{"compound": "InFeF₆", "space_group": "R3̄", "method": "HSE", "remark": "not the ground state; without LO-TO splitting", "top zone-centre optical mode [cm⁻¹]": 638}
{"compound": "ZrTi2VGe2", "space_group": "P4mm", "method": "PET-OMat-S (machine-learned potential)", "incompressibility [GPa]": 122}
{"compound": "HgZn5S4Te2", "space_group": "R3", "system": "+4.5% shear strain between [11-20] and [0001]", "method": "GGA-PBEsol", "remark": "without LO-TO splitting", "top zone-centre optical mode [cm⁻¹]": 317}
{"compound": "TaLa₂NaS₆", "space_group": "P2₁/c", "method": "MACE-MPA-0+D3(BJ) (machine-learned potential)", "incompressibility [GPa]": 66}
{"compound": "ordered Hf₀.₂Zr₀.₈", "space_group": "Immm", "system": "+2% biaxial strain parallel to (010), zero out-of-plane strain", "method": "r²SCAN", "min. optical phonon freq. at Γ (imag. as negative) [cm⁻¹]": 68.28}
{"compound": "CdRb₄P₂", "space_group": "R3̄m", "method": "GGA-PBEsol", "min. optical phonon freq. at Γ (imag. as negative) [cm⁻¹]": 38.64, "average κL at 300 K [W/m-K]": 0.893, "in-plane (⊥ c) lattice thermal conductivity at 300 K [W/m-K]": 0.927, "lattice thermal conductivity parallel to c (300 K) [W/m-K]": 0.825, "directionally averaged lattice thermal conductivity at 300 K without isotope scattering [W/m-K]": 0.896}
{"compound": "PbZrSr₂O₆", "space_group": "Pm", "method": "SevenNet-0 (machine-learned potential)", "remark": "without LO-TO splitting", "top zone-centre optical mode [cm⁻¹]": 710}
{"compound": "beta1-Ni₃Si", "system": "+4.5% [110]/[001] shear strain", "method": "r²SCAN", "⟨dNN⟩ [Å]": 2.411, "shortest Si nearest-neighbour distance [Å]": 2.411, "distance from silicon to the furthest atom in its first coordination sphere [Å]": 2.489}
{"compound": "L1₂-ordered AgPt₃", "method": "optB88-vdW", "remark": "doubtful", "density of electronic states g(E) within roughly 0.2 eV on either side of the Fermi level [states/eV per atom]": 0.979}
{"compound": "NbTaAsP", "space_group": "Pmm2", "system": "(001)-plane biaxial strain: -2%", "method": "SevenNet-l3i5 (machine-learned potential)", "remark": "without LO-TO splitting", "top zone-centre optical mode [cm⁻¹]": 353}
{"compound": "Ni₂Ge₂STe₃", "space_group": "R3m", "method": "r²SCAN+rVV10", "density of electronic states g(E) within roughly 0.2 eV on either side of the Fermi level [states/eV per atom]": 0.379}
{"compound": "CdSnO3", "space_group": "R3c", "method": "MACE-MPA-0 (machine-learned potential)", "modulus of rigidity (Hill average) [GPa]": 66.93, "aggregate Young's modulus Y (VRH) [GPa]": 174.3, "elastic stiffness constant C11 [GPa]": 273.7, "elastic stiffness constant C12 [GPa]": 130.5, "elastic stiffness constant C13 [GPa]": 96.59, "elastic stiffness constant C33 [GPa]": 176.0}
{"compound": "2H-SnS2", "space_group": "P-3m1", "system": "-0.8% biaxial strain in the (10-10) plane", "method": "rVV10", "average volume per atom [Å^3/atom]": 23.3}
{"compound": "Pb4SnS3Se2", "space_group": "Imm2", "system": "-2% biaxial strain in the (100) plane", "method": "SevenNet-l3i5 (machine-learned potential)", "min. optical phonon freq. at Γ (imag. as negative) [cm⁻¹]": -104.8}
{"compound": "GaNiO₃", "space_group": "P6₃/mmc", "system": "(112̄0)-plane biaxial strain: -0.5%", "method": "GGA-PBEsol", "min. optical phonon freq. at Γ (imag. as negative) [cm⁻¹]": 89.30}
{"compound": "B2 PdMn", "space_group": "Pm3̄m", "system": "(110)-plane biaxial strain: -1%", "method": "HISS", "remark": "not the ground state", "average volume per atom [Å^3/atom]": 15.7, "measured": "unstrained PdMn (Pm-3m): volume 15.63 Å³/atom (diffraction)"}